Calculated properties

LaNiSi2 [R-3m], using the SrNiSi2 cell parameters; HISS (remark: without LO-TO splitting); highest Γ-point phonon frequency 331 cm-1
Be2Ge2P3Sb [C2], using the Be2Ge2P3As cell parameters; DFT-PBEsol; theoretical bandgap energy 0.2 eV
wurtzite beryllium selenide; DFT-HSE06; theoretical smallest valence-to-conduction band gap at the same k-point 4.994 eV [measured: BeSe (zincblende, F-43m): smallest direct gap 5.5 eV (direct gap at zone centre)]
GeS2 (germanium disulfide) [Pna21]; DFT (LDA); volume 22 Å^3/atom [measured: GeS2 (I-42d): volume 22.88 Å³/atom (diffraction)]
InLuZn [P-62m]; DFT-HSE06 (remark: without LO-TO splitting); highest Γ-point phonon frequency 188 cm-1
ZrTi2Ru [P4/mmm]; PET-OMat-S (machine-learned potential); enthalpy of formation -0.3 eV atom⁻¹
ReSTe [F-43m]; rev-vdW-DF2; volume 22 Å^3/atom [measured: volume 21.19 Å³/atom (diffraction)]
TlPdF3 [Pm-3m]; MS0; volume 16 Å^3/atom
Al5Ge [Cmmm]; DFT-PBEsol; electron-phonon resistivity at 300 K 6 uOhm cm
Ar (argon) [Pm-3n]; rVV10; theoretical bandgap energy 8.0 eV [measured: Ar (Fm-3m): band gap 14.2 eV (exciton series limit in absorption and reflection)]
ScIn2N3 [P-3m1], under biaxial strain of -1.5% in the (0001) plane; SOGGA; volume 12 Å^3/atom
HfV3 [Fm-3m]; DFT-r2SCAN; enthalpy of formation 0.2 eV atom⁻¹
HgCdTe2 [Pmc21]; B3LYP; theoretical smallest valence-to-conduction band gap at the same k-point 0.945 eV
Cd3ZnS3Te [Pm]; DFT-PBEsol; lowest zone-centre optic mode frequency (negative when imaginary) 40.81 cm-1
infinite-layer SrCuO2 [P4/mmm], under biaxial strain of -1.6% in the (001) plane; DFT-HSE06; average DOS within approximately ±0.2 eV of the Fermi level 0.134 states/eV per atom; elastic strain energy 8.010 meV per atom; average of the two in-plane principal stresses (tension taken as positive) -6.267 GPa
MgCdZn2Se3S [Cm]; DFT-r2SCAN; reciprocal of the direction-averaged inverse hole effective mass 0.411 m_e; maximum zone-centre phonon frequency ω_max of the modelled cell 339.8 cm-1; energy relative to the composition-weighted average of MgCdZn2Se4 and MgCdZn2S4 in their I-42m forms 3.820 meV per atom
BaNbCuAs2 [I-4m2]; AM05; theoretical bandgap energy 0.0 eV
TiNbZn2 [P4/mmm], +2% uniaxial strain along [100]; rev-vdW-DF2; volume 16 Å^3/atom
Cd5MgSe4Te2 [P3m1]; DFT-PBEsol; enthalpy of formation -0.6 eV atom⁻¹
Ag2InBS4 [I-4], +1% biaxial strain in the (001) plane; r2SCAN+D3(BJ); volume 20 Å^3/atom
ZrRuAl [Cmcm]; DFT-r2SCAN; average DOS within approximately ±0.2 eV of the Fermi level 0.536 states/eV per atom; polarization-averaged intraband plasma energy 4.782 eV; directionally averaged resistivity–mean free path product 12.06 10⁻¹⁶ Ω m²
Nb3Mo5 [Cmmm]; PET-MAD-S 1.6 (machine-learned potential); volume 17 Å^3/atom
W3TiSe4Te4 [Pmm2]; DFT-r2SCAN; average DOS within approximately ±0.4 eV of the Fermi level 0.349 states/eV per atom
HgZn4S4Se [Imm2]; optPBE-vdW; conduction-band effective mass 0.11 m_e
InB3P2Sb2 [Cmm2]; PET-OMAD-S (machine-learned potential); enthalpy of formation 0.3 eV atom⁻¹
SrIrNiZn [R3m]; MS2 (remark: doubtful: it includes the strain energy of another functional's geometry); enthalpy of formation -0.1 eV atom⁻¹
MgZn4S5 [I-4]; mTASK; conduction-band effective mass 0.28 m_e
beta-ZrSi [Cmcm], +2.4% uniaxial strain along [010]; DFT-PBEsol; lowest zone-centre optic mode frequency (negative when imaginary) 157.1 cm-1
BaN3Cl [P21/m]; HSE06+BSE; lowest direct exciton binding energy 2.501 eV; refractive index at 589 nm including excitonic effects 1.926
Ba2Ag2AsP [P-6m2]; PET-MAD-S 1.6 (machine-learned potential); lowest zone-centre optic mode frequency (negative when imaginary) 69.07 cm-1
Al5P4As [I-4m2]; DFT-r2SCAN (remark: without LO-TO splitting); highest Γ-point phonon frequency 479 cm-1
BaSnWO6 [P312]; MS-PBEl; conduction-band effective mass 0.70 m_e